Task: estimate the PET-OMAD-S (machine-learned potential) result for O$_{6}$Pb$_{2}$SnTi (R3m) (-1% isotropic strain within the (0001) plane).
Answer: volume 13 Å³/atom

Q: What does MACE-MPA-0 (machine-learned potential) give for Hf4ZrC4O (R3m)?
A: The volume is 13 Å³/atom.

Q: What does MACE-MPA-0+D3(BJ) (machine-learned potential) give for AlGaIn2O6 (R3) ([0001] axis strained uniaxially by +1%)?
A: The volume is 11 Å³/atom.

Task: estimate the PBEsol result for Co$_{3}$NiSi$_{4}$ (R3).
Answer: volume 11 Å³/atom

Task: estimate the r2SCAN+D3(BJ) result for MgPb (P4/mmm) (+3.6% isotropic strain within the (001) plane) (remark: doubtful: it relaxed to a cell whose proportions differ from the given one's by over 8%).
Answer: volume 26 Å³/atom

Q: What does PBEsol give for AsGa$_{2}$N$_{4}$Sb$_{3}$ (Imm2)?
A: The volume is 17 Å³/atom.

Task: estimate the MACE-MPA-0 (machine-learned potential) result for C$_{2}$SiW (P3m1).
Answer: volume 11 Å³/atom

Task: estimate the PBEsol result for Cd4Pb2S3Se3 (P3m1).
Answer: volume 29 Å³/atom

When Fe2O14P4Sr (P-1) is measured, the volume is 12.15 Å³/atom (298 K, diffraction).
Q: What does PBE give for Fe$_{2}$O$_{14}$P$_{4}$Sr (P$\bar{1}$) (non-spin-polarized)?
A: The volume is 12 Å³/atom.

Q: What does r2SCAN+rVV10 give for GaGe$_{2}$SbTe$_{5}$ (P3m1)?
A: The volume is 28 Å³/atom.

Task: estimate the MACE-MPA-0 (machine-learned potential) result for B$_{2}$Hf$_{2}$Ir$_{3}$Pt$_{3}$ (P4mm).
Answer: volume 15 Å³/atom

When ScS (Fm-3m) is measured, the volume is 17.23 Å³/atom (diffraction).
Q: What does LDA give for B1 scandium monosulphide?
A: The volume is 17 Å³/atom.

Task: estimate the PBE result for Ba2CuO2Te (P4/mmm) (+0.5% uniaxial strain along [001]).
Answer: volume 23 Å³/atom

Q: What does PBE give for GeO$_{6}$Si$_{2}$ (C2) (+1% isotropic strain within the (010) plane)?
A: The volume is 14 Å³/atom.

Task: estimate the PET-OMAD-S (machine-learned potential) result for NbO$_{7}$ScY$_{2}$ (Cm).
Answer: volume 16 Å³/atom

In experiments on CuInO2 (R-3m), the volume is 13.60 Å³/atom (diffraction).
Q: What does PBEsol give for CuInO2 (P3m1)?
A: The volume is 14 Å³/atom.

Q: What does PET-MAD-S 1.6 (machine-learned potential) give for BC$_{2}$Li$_{2}$ (I4/mmm)?
A: The volume is 10 Å³/atom.

Q: What does SevenNet-0 (machine-learned potential) give for Pb2BiTaO6 (P4/mmm) (at 9 GPa)?
A: The volume is 15 Å³/atom.

Task: estimate the PBEsol result for AuHgPd$_{2}$ (Fm$\bar{3}$m).
Answer: volume 17 Å³/atom

When WP (Pnma) is measured, the volume is 14.39 Å³/atom (diffraction).
Q: What does PET-MAD-S 1.6 (machine-learned potential) give for tungsten monophosphide (P6$_{3}$mc)?
A: The volume is 16 Å³/atom.

Task: estimate the PBEsol result for BaO$_{6}$Zr$_{3}$ (P4/mmm).
Answer: volume 14 Å³/atom

Task: estimate the rev-vdW-DF2 result for HfS$_{2}$Te$_{2}$W (P$\bar{6}$m2).
Answer: volume 23 Å³/atom

In experiments on Cu3N (Pm-3m), the volume is 13.87 Å³/atom (diffraction).
Task: estimate the PBE result for tricopper nitride (P6$_{3}$22).
Answer: volume 11 Å³/atom

Experimentally, Sb (Fm-3m) has a volume of 24.49 Å³/atom (diffraction).
Q: What does PBE give for Sb (Fm-3m)?
A: The volume is 27 Å³/atom.

Q: What does r2SCAN give for BiKTe$_{2}$ (R$\bar{3}$m) (+1.6% isotropic strain within the (0001) plane)?
A: The volume is 38 Å³/atom.

When Sn (I4/mmm) is measured, the volume is 29.51 Å³/atom (diffraction).
Q: What does PBEsol give for bct elemental tin (I4/mmm) (remark: doubtful)?
A: The volume is 26 Å³/atom.

Task: estimate the MACE-MPA-0 (machine-learned potential) result for Sr3HfTi2O9 (P4/mmm).
Answer: volume 13 Å³/atom

Q: What does LDA give for ReTa (Cmmm)?
A: The volume is 16 Å³/atom.

Task: estimate the PBE result for CuKMoN$_{2}$ (P$\bar{4}$m2) (under uniaxial strain of -0.5% in the [100] direction).
Answer: volume 17 Å³/atom

When Be2MgN2 (P-3m1) is measured, the volume is 7.70 Å³/atom (diffraction).
Q: What does r2SCAN+D4 give for Be$_{2}$MgN$_{2}$ (P$\bar{3}$m1)?
A: The volume is 7 Å³/atom.

As measured, Cr (Im-3m) has a volume of 11.99 Å³/atom (diffraction).
Q: What does PBE give for elemental chromium (I$\bar{4}$3m)?
A: The volume is 12 Å³/atom.

Q: What does PBE+D3(BJ) give for W3TiSe6Te2 (Pmm2)?
A: The volume is 21 Å³/atom.